First-principles data

Task: estimate the hybrid DFT (HSE06) result for Ca2VF8 (space group C2/m).
Answer: largest sphere-integrated V moment magnitude 0.76 μ_B

Q: What does hybrid DFT (HSE06) give for Ni₃Mn₂V(PO₄)₆ (space group R3, no. 146)?
A: The largest sphere-integrated Mn moment magnitude is 4.17 μ_B, the largest sphere-integrated Ni moment magnitude is 1.71 μ_B and the largest sphere-integrated O moment magnitude is 0.10 μ_B.

Experiment gives CoV2O6 (C2/m) an ordered moment of 4.77 μB (for Co, 4 K, neutron powder diffraction).
Q: What does hybrid DFT (HSE06) give for cobalt metavanadate (space group P2₁/c, no. 14)?
A: The largest sphere-integrated Co moment magnitude is 2.58 μ_B.

Q: What does hybrid DFT (HSE06) give for In2AlVO6 (space group R3)?
A: The largest sphere-integrated V moment magnitude is 1.55 μ_B.

Q: What does hybrid DFT (HSE06) give for Mn₂O(PO₄) (space group Pnma, no. 62)?
A: The largest sphere-integrated Mn moment magnitude is 4.08 μ_B.

Q: What does hybrid DFT (HSE06) give for rock-salt cerium monoxide?
A: The largest sphere-integrated Ce moment magnitude is 0.95 μ_B.

Task: estimate the hybrid DFT (HSE06) result for CsBe2VCl8 (space group R-3).
Answer: largest sphere-integrated V moment magnitude 1.76 μ_B

Q: What does hybrid DFT (HSE06) give for C11H9Br3Cu2N2O2 (space group P-1)?
A: The largest sphere-integrated Cu moment magnitude is 0.67 μ_B, the largest sphere-integrated O moment magnitude is 0.12 μ_B and the largest sphere-integrated Br moment magnitude is 0.12 μ_B.

Task: estimate the hybrid DFT (HSE06) result for tetragonal RbCrF₃ perovskite.
Answer: largest sphere-integrated Cr moment magnitude 3.12 μ_B

Task: estimate the hybrid DFT (HSE06) result for In2Cr3F8 (space group P-1).
Answer: largest sphere-integrated Cr moment magnitude 3.15 μ_B

Q: What does hybrid DFT (HSE06) give for SrAg2F11 (space group I4/mcm)?
A: The largest sphere-integrated F moment magnitude is 0.40 μ_B and the largest sphere-integrated Ag moment magnitude is 0.12 μ_B.

Q: What does hybrid DFT (HSE06) give for BiCoOsO₆ (bismuth cobalt osmium oxide) (space group P312, no. 149)?
A: The largest sphere-integrated Os moment magnitude is 1.03 μ_B.